DFT-r2SCAN run on hafnium nickel boride HfNi5B2 (space group Immm) finished: volume = 10.3 Å³ per atom
DFT-r2SCAN run on LaNpO4(OH)2 (space group P-1) finished: volume = 13.3 Å³ per atom
r2SCAN+rVV10 run on cesium potassium ytterbium bromide Cs2KYbBr6 (space group Fm-3m) finished: volume = 38.6 Å³ per atom
r2SCAN+rVV10 run on RbK2TlCl4 (space group P2/m) finished: volume = 31.9 Å³ per atom
r2SCAN+rVV10 run on BaBiSe2F (space group P4/nmm) finished: volume = 26.8 Å³ per atom
DFT-r2SCAN run on titanium tantalum silicide TiTa2Si6 (space group C222) finished: volume = 14.3 Å³ per atom
DFT-r2SCAN run on zirconium palladium antimonide Zr2Pd9Sb (space group P4/mmm) finished: volume = 16.1 Å³ per atom
DFT-r2SCAN run on CaCu10Ag (space group Pmmm) finished: volume = 14.0 Å³ per atom
r2SCAN+rVV10 run on CdBr2 (cadmium(II) bromide) (space group R-3m) finished: volume = 28.7 Å³ per atom
DFT-r2SCAN run on sodium ytterbium osmium oxide NaYb2OsO6 (space group Pmn2_1) finished: volume = 13.3 Å³ per atom
DFT-r2SCAN run on cesium potassium niobium fluoride CsKNbF6 (space group P-31c) finished: volume = 22.5 Å³ per atom
DFT-r2SCAN run on intermetallic Pd2InSn (space group Pmmn) finished: volume = 20.2 Å³ per atom
DFT-r2SCAN run on TlY(BO3)2 (space group R-3) finished: volume = 11.7 Å³ per atom
r2SCAN+rVV10 run on B1 radium sulfide finished: volume = 35.7 Å³ per atom
DFT-r2SCAN run on TaRuIrGa (space group I-4m2) finished: volume = 14.8 Å³ per atom
r2SCAN+U run on Rb3SrNi2F9 (space group P-3m1) finished: volume = 15.6 Å³ per atom
r2SCAN+U+rVV10 run on cesium neptunium vanadium iodide CsNpVI6 (space group P312) finished: volume = 48.5 Å³ per atom
DFT-r2SCAN run on intermetallic LiScPtAl (space group F-43m) finished: volume = 15.8 Å³ per atom
DFT-r2SCAN run on calcium bismuth ruthenium oxide CaBi2RuO8 (space group P2/m) finished: volume = 13.4 Å³ per atom
DFT-r2SCAN run on Au3Sb2 (space group R-3m) finished: volume = 22.4 Å³ per atom
DFT-r2SCAN run on R-phase nickel titanium (space group P-3) finished: volume = 13.3 Å³ per atom [experimental value: volume 13.66 Å³/atom (diffraction)]
DFT-r2SCAN run on Ba3Mg3Zn2 (space group Cmcm) finished: volume = 33.0 Å³ per atom
DFT-r2SCAN run on Ca3Pt4Al4 (space group I-43m) finished: volume = 20.8 Å³ per atom
DFT-r2SCAN run on PtAgSb (space group F-43m) finished: volume = 21.0 Å³ per atom